Formula, Space group, Case, experiment, Theory, Remark, Result
In2B4As3Sb3, P3m1, -, -, PBEsol, -, atomic volume 20 Å^3/atom
RbK5P2, P3m1, -0.75% isotropic strain within the (0001) plane, -, HSE06, -, computed smallest direct gap 0.873 eV; strain energy 0.492 meV/atom; average of the two in-plane principal stresses (tension taken as positive) -0.295 GPa
Ga3AlAs2Sb2, Pmm2, on the lattice of Ga3AlP2Sb2, -, r2SCAN, -, computed bandgap energy 0.5 eV
BaNi2As2, C2/m, -, "BaNi2As2 (I4/mmm): plasma energy 4.67 eV (single crystal, in the basal plane, 300 K, reflectance)", PBEsol, -, "DOS near E_F (about ±0.2 eV) 0.643 states/eV per atom; unscreened plasma energy averaged over polarisation directions 4.036 eV; product of resistivity and electron mean free path, averaged over directions 13.57 10⁻¹⁶ Ω m²"
BeCd2S2Se, I-4m2, -, -, r2SCAN, -, atomic volume 22 Å^3/atom
CaPtAsN, P4/nmm, -, -, HSE06, -, computed bandgap energy 0.0 eV
infinite-layer SrCuO2, P4/mmm, -, -, mBEEF, -, atomic volume 14 Å^3/atom
Li2WOF5, Cm, -, -, r2SCAN, -, d_avg (W site to first-shell neighbours) 1.715 Å
PdNiCuSi, I-4m2, -, -, rMS-RPBEl, -, atomic volume 12 Å^3/atom
Pd3Ni3CuAu2In3, P-1, -, -, SevenNet-0 (machine-learned potential), doubtful: it relaxed to a cell whose proportions differ from the given one's by over 8%, formation energy per atom -0.2 eV atom⁻¹
AuSbO4, C2/c, -, -, LDA, -, lowest Γ-point phonon frequency excluding acoustic modes (imaginary reported as negative) 90.57 cm-1
Hf2CB, I41/amd, with the lattice vectors of Hf2CN, -, HSE12s+SOC, -, computed bandgap energy 0.0 eV
Au2Al, Cmc21, -, -, r2SCAN, -, cell parameter a 3.242 Å; b 8.977 Å; c 7.040 Å; ρ 13.64 g/cc; average distance from each atom to its closest neighbor 2.674 Å
CoAuSn4, P4/mmm, -, -, PBEsol, -, ρλ figure of merit for basal-plane transport 15.27 10⁻¹⁶ Ω m²; ρλ along the c-axis 13.05 10⁻¹⁶ Ω m²; polycrystalline Poisson's ratio ν (Hill average) 0.373; longitudinal sound speed in the polycrystalline material 3.628 km/s; aggregate shear-wave velocity V_S 1.635 km/s; Θ_D (elastic) 196.4 K
Ga2Al3PBi4, R3m, -, -, PBEsol, -, DOS near E_F (about ±0.2 eV) 0.071 states/eV per atom
BaYF5, P4/mmm, -1.5% isotropic strain within the (001) plane, -, r2SCAN+D3(BJ), -, static relative permittivity 11
Au2AgIn, P4/mmm, -, -, SCAN+rVV10, -, formation energy per atom -0.2 eV atom⁻¹
Sn2GeSi, C2, +1.2% axial strain in the [100] direction, -, r2SCAN, -, lowest Γ-point phonon frequency excluding acoustic modes (imaginary reported as negative) 59.29 cm-1
BaSnF6, R-3m, -, -, HSE06, -, computed smallest direct gap 7.553 eV
NbCo2Cu, Fm-3m, -0.75% isotropic strain within the (001) plane, -, r2SCAN, -, atomic volume 12 Å^3/atom
In4Al3P2Sb5, R3m, -, -, HSE06, -, formation energy per atom -0.2 eV atom⁻¹
Zn2InPN4, I-4, -, -, r2SCAN+rVV10, doubtful, direction-averaged hole mass m_h (harmonic mean) 0.989 mₑ
SrGeP2O8, C2/m, -, "SrGeP2O8 (C2/c): volume 12.17 Å³/atom (293 K, diffraction)", r2SCAN, -, atomic volume 12 Å^3/atom
MoPt2Se4Te2, P-3m1, -, -, r2SCAN+rVV10, -, net magnetization 0.3 Bohr magnetons per atom